DFT results

According to hybrid DFT (HSE06), stannite Cu2ZnGeSe4 (I-42m, no. 121) has a calculated E_gap of 0.88 eV. As measured, Cu2ZnGeSe4 (I-4) has a band gap of 1.38 eV (powder, diffuse reflectance).
At the r²SCAN+rVV10 level, rhombohedral Sr2Au3 (R-3m, no. 166) shows a calculated E_gap of 0.00 eV.
At the DFT (r2SCAN) level, tetragonal VO2 (P4/nmm, no. 129) shows a magnetization M of 0.00 μ_B/atom.
At the r²SCAN+U level, Ca4Fe14O25 (R32) shows a calculated direct gap Eg^dir of 2.00 eV.
According to hybrid DFT (HSE06), trigonal Ga2Al4O9 (P-3c1, no. 165) has a calculated E_gap of 6.67 eV.
According to DFT (r2SCAN), Zr12Si8SeS3 (P-1) has a D_calc of 5.76 g/cc, an E_hull (compound itself excluded from the hull) of 40 meV/atom, a cohesion energy of 6.08 eV per atom and a DOS at the Fermi level of 0.31 per eV per atom.
According to HSE06, as a correction to r²SCAN+rVV10, the (100) surface of TlIn7P8S32 (I-4) has a HSE06 E_vac − E_VBM at the most stable surface of 7.25 eV and an EA (HSE06) of 4.45 eV.
At the hybrid DFT (HSE06) level, hexagonal K2Br (P63/mmc, no. 194) shows a calculated E_gap of 0.00 eV.
According to r²SCAN+rVV10, Cd2SF2 (P-3m1) has a magnetization M of 0.00 μ_B/atom.
According to r²SCAN+rVV10, calcite-type NaNO3(10-11) surface has a surface energy σ of 0.40 J/m2.
According to hybrid DFT (HSE06), tetragonal RbMgP (P4/nmm, no. 129) has a magnetization M of 0.00 μ_B/atom.
According to DFT (r2SCAN), cubic GeSi7(211) surface (P-43m, no. 215) has a surface energy σ of 1.54 J/m2.